DFT results

Calculations on Hf2SSe2Te [P3m1] with LDA (remark: doubtful) yield a near-Fermi-level density of states (DOS, window half-width ≈ 0.4 eV) of 0.166 states/eV per atom.
Calculations on the (11-20) facet of TiAl4 [R-3m, no. 166] (4.4-Å-thick slab) with GGA-PBE yield a surface formation energy of 1.17 J/m².
With GGA-PBE, we obtain for the (11-20) facet of Ni4InSb [P-6m2, no. 187] (4.3-Å-thick slab) a surface formation energy of 0.95 J/m².
With GGA-PBE, we obtain for Ga2Al2N3P [P3m1, no. 156] a C33 of 278.9 GPa and a C44 of 66.66 GPa.
Calculations on the (001) facet of TaNb2Al9 [Immm, no. 71] (11.5-Å-thick slab) with r²SCAN yield a surface formation energy of 2.14 J/m².
As measured, SiO2 (P41212) has a formation enthalpy of -215.95 kcal/mol, or -3.1215 eV/atom (β-cristobalite, 298 K, low-temperature form, below 523 K). Calculations on α-cristobalite SiO2 [P41212] with r²SCAN yield an enthalpy of formation of -3.01 eV per atom.
With LDA, we obtain for Bi3SbTe6 [R3m, no. 160] a computed electronic gap between occupied and empty levels of 0.081 eV.
Calculations on Pb2Sn2SeS3 [Fmm2] with PET-OMAD-S (machine-learned potential) (remark: doubtful: the cell and its end members may not have kept one structure) yield a ΔE_mix vs. Pmm2 PbSnS2 and Pmm2 PbSnSe2 of 2.280 meV/atom.
Measurements on PbTiO3 (P4mm) find an electronic permittivity of 6.25 and a refractive index of 2.668 (ceramic, at 633 nm, 300 K, ellipsometry). Calculations on cubic perovskite PbTiO3 with GGA-PBE yield a mean electronic dielectric constant ε_∞ of 8.537, a directionally averaged long-wavelength refractive index of 2.922 and a birefringence Δn (n_e − n_o) of 0.000.
With r2SCAN+rVV10, we obtain for MoReS4 [Pm] (remark: doubtful: it includes the strain energy of another functional's geometry) an enthalpy of formation of -0.73 eV per atom.
With LDA, we obtain for the (010) facet of ordered Hf0.5Zr0.5O2 [P21/m, no. 11] (3.6-Å-thick slab) a conduction band minimum below the vacuum level of 2.96 eV.
Calculations on VRuN [I-4m2, no. 119] with GGA-PBE yield a unit-cell parameter a of 4.044 angstrom, a lattice parameter c of 8.087 angstrom, a density of 8.336 g/cm^3, a mean NN distance of 1.996 angstrom and a min. internuclear distance of 1.967 angstrom.